Computed values

ScFeGe (space group P-62m), (11-21) facet; the study of adsorption in BEEF-vdW (on RPBE's structures); BEEF-vdW ensemble spread of the H* binding energy 0.08 eV; BEEF-vdW ensemble spread of the N* binding energy 0.30 eV; BEEF-vdW ensemble uncertainty in the adsorption energy difference between H and N 0.24 eV
ordered Mg0.5Hg0.5Te0.75Se0.25 (space group C2); r2SCAN+rVV10; E_form -0.64 eV/atom
CaNiGe2 (space group Cmcm), (110) facet; r2SCAN; DFT-r2SCAN adsorption energy of atomic hydrogen -0.064 eV; *CO adsorption energy ΔE from r2SCAN -1.26 eV; E_ads(H) − E_ads(CO) (r²SCAN) 1.20 eV
Cu2MgSiTe4 (space group I-42m), (102) facet; r2SCAN+rVV10; surface formation energy 0.52 J/m²
B2 MnZn (space group Pm-3m); r2SCAN; volumetric mass density 7.07 g/cm3; E_hull (compound itself excluded from the hull) -10 meV atom⁻¹; E_coh 2.46 eV/atom; density of states at the Fermi energy 0.37 per eV per atom
GdFe4B (space group P6/mmm), (11-20) facet; r2SCAN; surface formation energy 2.18 J/m²
InAl2P3 (space group Cc); HSE06; calculated smallest valence-to-conduction band separation at the same k-point 2.50 eV
SrScF5 (space group C2/c), (041) surface; r2SCAN; surface formation energy 0.56 J/m²
Na16Pt7TiH16F64 (space group C2/m); r2SCAN; E_form -2.21 eV/atom
PtTe2 (space group P-3m1); vdW-DF3-opt2; E_form -0.38 eV/atom [lab value: formation enthalpy = -14 kcal/mol (298 K)]
beta-CuGaO2; HSE06; calculated smallest valence-to-conduction band separation at the same k-point 1.74 eV; calculated E_g^SOC 1.53 eV [lab value: band gap = 1.47 eV (powder, diffuse reflectance absorption edge)]
SrGa2S4 (space group Cccm); DD-RSH-CAM with spin-orbit coupling; calculated energy gap 4.70 eV [lab value: SrGa2S4 (orthorhombic, Fddd): band gap = 4.4 eV]